PET-OMat-S (machine-learned potential) run on tetragonal Zn2CuNiPd2Ti2 in P-4m2 finished: bulk modulus K = 142 GPa
mBEEF run on Ge2SeS in Cm finished: hole effective mass (harmonic mean over directions) = 0.784 m_e
r2SCAN+rVV10 run on tetragonal ordered Sn0.8Ge0.2Te in I4 (remark: doubtful: it includes the strain energy of another functional's geometry) finished: E_f = -0.22 eV/atom
PET-OMat-S (machine-learned potential) run on tetragonal AlCuSiSe4 in I-4 finished: V/N = 23.3 Å^3/atom
hybrid DFT (HSE06) run on Cu2Al2SeSTe2 in C2 finished: E_f = -0.66 eV/atom
DFT-PBEsol run on orthorhombic GaAl2Ag3Sc3Li3 in Imm2 finished: V/N = 16.3 Å^3/atom
CAM-B3LYP run on stannite SnZnAg2S4, +1.5% biaxial strain in the (001) plane finished: calculated band gap = 4.02 eV
SevenNet-0 (machine-learned potential) run on La2InGe in Amm2 finished: softest optical mode frequency at q = 0 (negative if unstable) = 45.57 cm⁻¹
DFT-PBEsol run on tetragonal PtFe2Mn in I4/mmm (remark: not the ground state) finished: softest optical mode frequency at q = 0 (negative if unstable) = 144.2 cm⁻¹
r2SCAN+D3(BJ)-ATM run on tetragonal SnCeO4 in P4/mmm, -4.5% biaxial strain in the (001) plane finished: strain energy Es = 77.58 meV/atom, average in-plane stress (tensile positive) = -24.13 GPa
DFT-PBEsol run on orthorhombic ordered Sc0.5Al0.5N in Pmc21 finished: longest Al–X distance (X = first-shell neighbor) = 1.964 Å
hybrid DFT (HSE06) run on HgZnSe2 in R3m finished: E_f = -0.57 eV/atom
vdW-DF3-opt2 run on trigonal SnGeTe3 in P-31m finished: V/N = 31.5 Å^3/atom
PET-OMAD-S (machine-learned potential) run on hexagonal V2NP in P63/mmc finished: polycrystalline shear modulus in the Voigt-Reuss-Hill approximation = 115.9 GPa, Young's modulus (Voigt–Reuss–Hill average) = 296.8 GPa, C11 = 330.8 GPa, C12 = 113.6 GPa, C13 = 200.1 GPa, C33 = 376.1 GPa
PBEsol+DMFT run on tetragonal GaPt2TiSr in I-4m2, -1.5% biaxial strain in the (001) plane finished: largest paramagnetic-state d-shell local moment at long times = 0.296 μB, maximum short-time (τ = 0) d-shell moment = 1.623 μB, quasi-particle mass in units of the bare band mass = 1.148
r2SCAN+D3(BJ) run on rhombohedral P in R-3m, at 2 GPa (remark: without LO-TO splitting) finished: highest-frequency Γ mode without LO–TO splitting = 615 cm⁻¹ [experiment: P (orthorhombic A17 black phosphorus, Cmce) at ambient pressure: highest zone-centre phonon = 467 cm⁻¹ (Raman)]
rMS-RPBEl run on tetragonal SnAg2MgSe4 in I-42m, -0.5% biaxial strain in the (100) plane finished: V/N = 28.0 Å^3/atom
MACE-MPA-0 (machine-learned potential) run on ZnZr2Sn in I4/mmm finished: softest optical mode frequency at q = 0 (negative if unstable) = 113.9 cm⁻¹
optB88-vdW run on hexagonal Mg3N2 in P63/mmc, +3% biaxial strain in the (0001) plane finished: strain energy Es = 18.07 meV/atom, average in-plane stress (tensile positive) = 6.849 GPa
DFT-PBEsol run on tetragonal RuCaP in P4/nmm finished: density of states N(E) averaged over approximately EF ± 0.4 eV = 0.597 states/eV per atom, highest phonon frequency at q = 0 for the cell used in the calculation = 360.0 cm⁻¹
HSEsol run on CuHg2GaS4 in I-42m finished: V/N = 21.5 Å^3/atom
MS-B86bl run on monoclinic AgCu2Ba3O6 in C2/m (remark: doubtful: it includes the strain energy of another functional's geometry) finished: E_f = -1.48 eV/atom
DFT-PBEsol run on NiAs-type CuSn in P63/mmc, +1% biaxial strain in the (0001) plane finished: V/N = 18.5 Å^3/atom [experiment: unstrained CuSn (P63/mmc): volume = 19.33 Å³/atom (diffraction)]
DFT-PBEsol run on orthorhombic Au2ZnMgK2Se4 in C222 finished: shear sound speed (polycrystalline) = 0.915 km s⁻¹, Debye temperature from elastic constants = 104.1 K